Computed values

| compound | symmetry | theory | remark | volume [A^3/atom] | observed |
|---|---|---|---|---|---|
| B20 AlPt | P213 | revPBE | - | 15.0 | - |
| orthorhombic PbSrO3 | Pnma | optB88-vdW | - | 15.2 | volume = 14.54 Å³/atom (diffraction) |
| antifluorite PbMg2 | - | optB86b-vdW | - | 26.9 | volume = 26.38 Å³/atom (293 K, diffraction) |
| skutterudite CoAs3 | Im-3 | PBE+D3 | - | 17.0 | volume = 17.20 Å³/atom (diffraction) |
| CuCdSe2O6 | P21/c | rev-vdW-DF2 | - | 14.3 | volume = 14.13 Å³/atom (293 K, diffraction) |
| ThSi2-type BaGe2 | - | rev-vdW-DF2 | - | 28.0 | volume = 27.93 Å³/atom (diffraction) |
| BaV2O8Se | Pnma | revPBE | it relaxed far from the starting structure | 17.7 | volume = 14.02 Å³/atom (296 K, diffraction) |
| KSi2P3 | C2/c | optB86b-vdW | - | 22.4 | volume = 22.44 Å³/atom (296 K, diffraction) |
| ZrSiS | P4/nmm | optB88-vdW | - | 17.2 | volume = 16.86 Å³/atom (diffraction) |
| cubic TiBr4 | - | r2SCANh | - | 37.9 | volume = 35.67 Å³/atom (diffraction) |
| chromium carbide Cr23C6 | Fm-3m | vdW-DF-cx | - | 9.8 | volume = 10.41 Å³/atom (diffraction) |
| skutterudite RhSb3 | - | RPBE | - | 26.3 | volume = 24.59 Å³/atom (diffraction) |